DFT results

At the DFT-r2SCAN level, IrRh2Al3 (Cmmm) shows a calculated band gap of 0.00 eV.
According to DFT-PBEsol, ordered Mo0.25W0.75 (P2/m, no. 10) has a density of states within about 0.2 eV of the Fermi level of 0.489 states/eV per atom and a mean Fermi velocity of 7.222 10⁵ m/s.
According to SevenNet-l3i5 (machine-learned potential), LaScAl2O6 (R32, no. 155) has an energy of formation of -3.19 eV per atom.
According to DFT-PBE, MnFeTi4O8 (F-43m, no. 216) ((001) plane strained biaxially by +1%) has a net moment of 0.42 μB per atom.
According to SevenNet-0 (machine-learned potential), Pb2PdHgO4 (P4/mmm, no. 123) (remark: without LO-TO splitting) has a top optical phonon of 561 cm⁻¹.
According to DFT (LDA), ScYO3 (R32, no. 155) has a mean electron mass of 2.17 electron masses.
According to DFT (LDA), a 2D sheet of ordered PtS0.5Te0.5 (remark: doubtful) has a work function of 4.81 eV.
When unstrained Ce2BiO2 (I4/mmm) is measured, the volume is 22.35 Å³/atom (diffraction). According to DFT-PBEsol, Ce2BiO2 (I4/mmm, no. 139) ((100) plane strained biaxially by +1.5%) has a volume of 20.5 Å³ per atom.
According to DFT-PBE, SrNi2AuGe (P4/nmm, no. 129) has a largest spin moment on one atom of 0.000 μB.
According to PET-OMat-S (machine-learned potential), TiBiO3 (Pm-3m) has a shear modulus (Hill average) of 57.75 GPa, a Young's modulus (Hill average) of 156.4 GPa, an elastic constant C11 of 286.0 GPa, an elastic constant C12 of 126.0 GPa, an elastic constant C44 of 46.32 GPa and a Poisson's ratio (Hill average) of 0.355.
At the DFT-PBE level, WGe2SiO8 (Immm, no. 71) ((001) plane strained biaxially by -1.2%) shows a longest distance from O to its first shell of neighbours of 2.011 Å and a strain normal to the (001) plane of 0.402 %.
At the DFT-PBE level, antifluorite Mg2Sn (remark: doubtful) shows a density of states within about 0.2 eV of the Fermi level of 0.079 states/eV per atom.
At the DFT-HSE06 level, ordered Mg0.25Zn0.75Se (P3m1, no. 156) (in the MgZn3S4 lattice) shows a calculated band gap of 3.32 eV.
At the DFT-PBE level, a 2D sheet of MnBiSbTe4 (in-plane εxx = εyy = +2.4%) shows a hole mass (harmonic mean over directions) of 0.309 m_e, a largest spin moment on one atom of 4.111 μB, an energy relative to the unstrained cell of 7.137 meV/atom and a mean in-plane stress, positive in tension of 2.095 N/m.
At the DFT (LDA) level, Sc5B2N7 (R3m, no. 160) shows a hole mass (harmonic mean over directions) of 4.599 m_e.
According to DFT-PBEsol, Pt3IrAl4 (R3, no. 146) (uniaxial strain ∥ [0001]: +2%, transverse dimensions constant) has a mean distance to the nearest neighbour of 2.582 Å, a shortest distance from Pt to its first shell of neighbours of 2.584 Å and a longest distance from Pt to its first shell of neighbours of 3.056 Å.
According to DFT-PBEsol, RhAl3 (Pm-3m) (remark: without LO-TO splitting) has a top optical phonon of 367 cm⁻¹.
According to DFT-r2SCAN, NbPtTe4 (P2/m, no. 10) (P = 1.5 GPa) has a density of states within about 0.2 eV of the Fermi level of 0.612 states/eV per atom.
At the DFT-PBEsol level, ordered Sc0.125Al0.875N (Cm, no. 8) ([100]–[001] shear strain: +4.5%) shows a mean electron mass of 0.31 electron masses.
At the PET-OMAD-S (machine-learned potential) level, Cu6GaGe (Pmm2, no. 25) (remark: without LO-TO splitting) shows a top optical phonon of 242 cm⁻¹.
According to rigid-ion Morse (force field), Sr2ZrTiO6 (P4/mmm, no. 123) (P4/mmm atomic arrangement with 67% mixed pairs) has a volume of 13.2 Å³ per atom.
At the PBE+U level, Ba2Cu2VO5 (Cmmm, no. 65) shows a lattice constant a of 4.161 Å, a lattice constant b of 19.28 Å and a lattice constant c of 3.952 Å.
Measurements on Mo2SbS2 (P21/m) find a = 6.509, b = 3.182, c = 9.355 Å (powder X-ray diffraction, on the paper's own axes). At the DFT-PBEsol level, Mo2SbS2 (P21/m, no. 11) ((001) plane strained biaxially by -2%) shows a lattice constant a of 6.371 Å, a lattice constant b of 3.092 Å, a lattice constant c of 9.513 Å, a density of 6.960 g/cm³, a mean distance to the nearest neighbour of 2.430 Å and a shortest distance from S to its first shell of neighbours of 2.332 Å.
According to DFT-PBE, BiI (Pm-3m, no. 221) (remark: doubtful) has a density of states within about 0.2 eV of the Fermi level of 0.809 states/eV per atom.
According to rVV10, GeIn3SbSe7 (P3m1, no. 156) (-2.25% equibiaxial strain in (0001), other strain components zero) has an energy relative to the unstrained cell of 10.58 meV/atom and a mean in-plane stress, positive in tension of -2.961 GPa.
At the PBE+D3(BJ) level, HfSSe (Pm, no. 6) shows a volume of 22.9 Å³ per atom.
At the PET-OMat-S (machine-learned potential) level, cubic perovskite BaTiO3 shows an energy relative to the Amm2 structure of 14.84 meV/atom.
At the DFT-PBEsol level, HgZn2SeTe2 (P3m1, no. 156) ((10-10) plane strained biaxially by +3%) shows a volume of 29.1 Å³ per atom.
At the DFT-PBE level, LiPbN (P42/mmc, no. 131) shows a bulk modulus of 59 GPa.
According to GW (G₀W₀@PBEsol), ordered Mg0.75Cd0.25S (P-43m, no. 215) ((111) plane strained biaxially by -4.5%) has a calculated smallest direct gap of 3.937 eV.
According to PBE+U, Sr3MnSnO6 (R-3c) has a largest spin moment on one atom of 4.590 μB.
According to MACE-MPA-0 (machine-learned potential), CdZnSSe (Pmm2, no. 25) ((100) plane strained biaxially by +2.25%) has a lowest optical phonon at the zone centre (negative if imaginary) of 58.08 cm⁻¹.